First-principles data

Calculations on Mn3Hg2O8 [C2/m] with CHGNet 0.3.0 (machine-learned potential) yield a volume of 12.5 Å³/atom.
Experimentally, Mg (P63/mmc) has a volume of 23.79 Å³/atom (diffraction). With DFT (PBEsol), we obtain for Mg [Fm-3m] a volume of 22.6 Å³/atom.
With DFT (PBEsol), we obtain for InZnScO4 [R3m] (ε_biax = +3% in the (0001) plane) an out-of-plane strain ε⊥ for the (0001) orientation of -2.741 %.
With DFT (PBE), we obtain for AuPd6Fe [P4/mmm] (ε_biax = +1.5% in the (110) plane, all other strains zero) a magnetic moment of 0.61 μB/atom.
Calculations on TaSc [P-3m1] (in the unit cell of TiTa) with rSCAN yield a density of states within about 0.2 eV of the Fermi energy of 0.977 states/eV per atom and an average vF of 2.575 10⁵ m/s.
Calculations on In2TmLu [Fm-3m] with DFT (PBE) yield a heat of formation of -0.42 eV per atom.
With DFT (r2SCAN), we obtain for AlIn3Y2N6 [Cm] a conduction-band effective mass of 0.12 m_e.
With DFT (PBE), we obtain for MoTaC2 [P4/mmm] (in the unit cell of TaNbC2) a calculated E_gap of 0.00 eV.